DFT results

Formula, Space group, Case, Theory, Remark, Result, experimental value
monoclinic SiSn, Cm, -, PBEsol+D3(BJ), -, average DOS within approximately ±0.2 eV of the Fermi level 0.080 states/eV per atom, -
BaIn2Ga2, I4/mmm, +3.6% biaxial strain in the (110) plane, DFT (r2SCAN), -, atomic volume 27.2 A^3/atom, -
ZrGaSe, P4/nmm, -, SCAN+rVV10, -, formation energy per atom -1.09 eV/atom, -
tetragonal BaP2, I4_1/amd, -, DFT (PBEsol), -, calculated electronic band gap 0.00 eV, -
B35 FeGe, -, -, DFT (r2SCAN), -, calculated electronic band gap 0.00 eV, "band gap 0 eV (hexagonal kagome (CoSn type), metallic, no gap)"
orthorhombic AgW2, Fmmm, -, r2SCAN-L, -, atomic volume 16.6 A^3/atom, -
orthorhombic MoNi, Pmma, -, hybrid DFT (HSE06), without LO-TO splitting, top zone-centre optical mode 253 1/cm, -
monoclinic B3GaN4, Pm, in the ScB3N4 lattice, r2SCAN+SOC, -, calculated lowest direct band-gap energy E_dir 1.793 eV, -
D03-ordered AlFe3, -, +3.6% equibiaxial strain in (111), hybrid DFT (HSE06), -, calculated electronic band gap 0.00 eV, "unstrained AlFe3 (Fm-3m): band gap 0 eV (metallic, no gap)"
rhombohedral KNbO3, R3m, +2% biaxial strain in the (0001) plane, hybrid DFT (HSE06), -, calculated lowest direct band-gap energy E_dir 4.711 eV, -
double perovskite AlO6Sr2Ta, -, -, HSE06+BSE, -, electron–hole binding energy of the lowest direct excitonic state 0.732 eV; BSE refractive index at 589 nm 2.124, -
CuAgHgSnS4, I-4, +2.25% biaxial strain in the (001) plane, DFT (LDA), -, minimum optical phonon frequency ω_min at the Γ point (imaginary modes negative) 33.74 1/cm, -
tetragonal Cl4Cs2F2Se, I4/mmm, uniaxial strain ∥ [110]: +0.75%, DFT (PBEsol), -, atomic volume 28.3 A^3/atom, -
tetragonal BeCdS4Zn2, P-42m, -, HSEsol, -, calculated lowest direct band-gap energy E_dir 3.188 eV, -
triclinic CdMgP3SbSi2, P1, -, DFT (PBEsol), -, calculated electronic band gap 0.94 eV, -
orthorhombic AgAuZr2, Pmm2, -, PET-OMat-S (machine-learned potential), -, formation energy per atom -0.29 eV/atom, -
Al2Ir, Pmmm, -, hybrid DFT (HSE06), -, average DOS within approximately ±0.2 eV of the Fermi level 0.224 states/eV per atom, -
orthorhombic Ba2BiKO5, Immm, -, r2SCAN+D3(BJ), doubtful: it includes the strain energy of another functional's geometry, formation energy per atom -2.10 eV/atom, -
tetragonal AgBaGe2Mg, I-4m2, -, DFT (r2SCAN), -, atomic volume 23.6 A^3/atom, -
orthorhombic Al2IrRu2Ti, Cmmm, -, optB88-vdW, -, average DOS within approximately ±0.2 eV of the Fermi level 0.401 states/eV per atom, -
rhombohedral Br6GeK2Pb, R3, -, DFT (LDA), doubtful: it relaxed to a cell whose proportions differ from the given one's by over 8%, ΘD (elastic) 129.0 K, -
rhombohedral HgO2Zn, R-3m, -, PET-OMAD-S+D3(BJ) (machine-learned potential), -, atomic volume 13.0 A^3/atom, -
trigonal PbS6Si2Sn, P312, -, DFT (LDA), doubtful: the gap is so narrow that the bands may be crossed or inverted, calculated lowest direct band-gap energy E_dir 0.929 eV, -
orthorhombic AcNaPb2S3Se, Immm, -, DFT (r2SCAN), -, formation energy per atom -1.40 eV/atom, -